[DFT (r2SCAN)] CoN₃₂Zr₃₁ in Pm3̄m, No. 221: density = 7.21 g/cm3, decomposition energy (negative if stable) = 29 meV per atom, cohesive energy Ec = 7.10 eV per atom, D(EF) = 0.29 per eV per atom
[DFT (r2SCAN)] TmOs2Si2 in I4/mmm: ΔEf = -0.78 eV per atom
[r2SCAN+rVV10] Bi2Sb2S3 in R-3m: density = 6.48 g/cm3, decomposition energy (negative if stable) = 36 meV per atom, cohesive energy Ec = 3.13 eV per atom, D(EF) = 0.03 per eV per atom
[DFT (r2SCAN)] BaN₃W in P2₁/c, No. 14: V/N = 16.8 A^3/atom
[r2SCAN+rVV10] Zn2InPN4 in Pc: ΔEf = -0.50 eV per atom
[r2SCAN+rVV10] BiB3O6 in C2: V/N = 10.8 A^3/atom; vs experiment: volume 11.13 Å³/atom (diffraction)
[a search for surface states (r2SCAN+rVV10)] AgCdInS₃ in Cm, No. 8: theoretical extent of unoccupied surface states into the band gap = 0.00 eV, theoretical in-gap extent of occupied surface states above the bulk VBM = 0.00 eV, theoretical combined extension of occupied and unoccupied surface states into the gap = 0.00 eV
[DFT (r2SCAN)] SrCa4O5 in R-3m: V/N = 14.4 A^3/atom
[r2SCAN+rVV10] BiBr₅Ca₄ in Cmmm, No. 65: V/N = 32.9 A^3/atom
[DFT (r2SCAN)] B₃LaMgO₇ in Cmme, No. 67, neutral O vacancy defect (v_O), O-rich: defect formation energy = 6.68 eV
[DFT (r2SCAN)] AgRh₅Zn₆(0 0 1) surface in Immm, No. 71: surface energy per unit area = 1.73 J m⁻²
[DFT (r2SCAN)] Au₂Ca₃In₃ in P6̄2m, No. 189: density = 7.03 g/cm3, decomposition energy (negative if stable) = 47 meV per atom, cohesive energy Ec = 3.21 eV per atom, D(EF) = 0.42 per eV per atom